Formula, Space group, Case, Functional, Semilocal ionisation energy [eV], Semilocal electron affinity [eV], measured
Mg2GeSe4, #82, (112)-oriented surface, r2SCAN+rVV10, 6.48, 4.27, -
BeInF5, #2, "(01-1)-oriented surface, against: InP", r2SCAN+rVV10, 11.10, 4.87, -
TlGaO2, #155, (0001)-oriented surface, r2SCAN+rVV10, 5.66, 2.85, -
PbGe3O6, #147, (0001)-oriented surface, r2SCAN+rVV10, 4.06, 1.57, -
TlCuAl2Te4, #119, "(001)-oriented surface, atoms: as cut", r2SCAN+rVV10, 2.69, 1.91, -
Rb3Cu3Sb2, R-3m, "(0001) surface, atoms: as cut", r2SCAN+rVV10, 2.11, 0.65, -
BiInF8, #180, (10-10)-oriented surface, r2SCAN+rVV10, 8.43, 5.97, -
Li2CdCl4, Imma, (101) surface, r2SCAN+rVV10, 7.20, 2.83, -
GaAlS3, #164, (0001)-oriented surface, r2SCAN+rVV10, 7.61, 5.41, -
KLiNb2O6, R3, (11-20) surface, r2SCAN+rVV10, 6.67, 3.24, -
Zn2BeTe3, #44, (100)-oriented surface, r2SCAN, 5.35, 3.00, -
CuZn2TeI3, Pmm2, (111) surface, r2SCAN+rVV10, 5.11, 3.94, -
ZnCl2, #164, (0001)-oriented surface, r2SCAN+rVV10, 8.13, 3.16, -
Li2SnS3, #15, (001)-oriented surface, r2SCAN+rVV10, 4.66, 2.88, -
Bi7CdO6Cl11, #2, (001)-oriented surface, r2SCAN, 7.75, 5.70, -
ZnInIO6, P321, (10-10) surface, r2SCAN+rVV10, 8.46, 6.39, -
GaS, R3m, (0001) surface, r2SCAN+rVV10, 5.63, 3.92, GaS (P63/mmc): ionisation energy = 6.5 eV (ultraviolet photoemission in ultrahigh vacuum)
rhombohedral YOF, -, (0001)-oriented surface, r2SCAN+rVV10, 6.82, 1.35, -
alpha-MgCl2, R-3m, (0001) surface, r2SCAN+rVV10, 8.33, 1.98, -
CsCl-type TlI, -, (110)-oriented surface, r2SCAN+rVV10, 5.69, 3.81, "TlI (Cmcm): ionisation energy = 5.6 eV (photoelectric emission), electron affinity = 3 eV (p-type)"
PbGeO3, R-3, "(0001) surface, against: CdTe", r2SCAN+rVV10, 5.03, 1.71, -
Lu2Si2O7, #12, "(110)-oriented surface, against: SiC", r2SCAN, 7.37, 2.06, -
Hg3SiO5, P21/m, (100) surface, r2SCAN+rVV10, 6.27, 5.33, -
UV2O8, #12, (001)-oriented surface, r2SCAN+rVV10, 8.54, 6.66, -
Si3As2I3, #147, (0001)-oriented surface, r2SCAN+rVV10, 5.55, 3.64, -
TlIF6, R-3, "(11-20) surface, atoms: as cut, against: CdTe", r2SCAN+rVV10, 7.89, 4.09, -
TlAlSi2As4, #46, "(100)-oriented surface, atoms: as cut", r2SCAN+rVV10, 4.00, 2.96, -
PbMg2SnO6, R-3, (0001) surface, r2SCAN+rVV10, 6.23, 4.04, -
PbMgF6, #148, (01-12)-oriented surface, r2SCAN+rVV10, 11.17, 7.15, -
Ba2WS4Cl2, #5, (201)-oriented surface, r2SCAN+rVV10, 6.06, 4.19, -
ordered GaSe0.5S0.5, #164, (0001)-oriented surface, r2SCAN+rVV10, 5.68, 3.96, -
defect chalcopyrite HgAl2Te4, -, (100)-oriented surface, r2SCAN+rVV10, 5.89, 4.49, -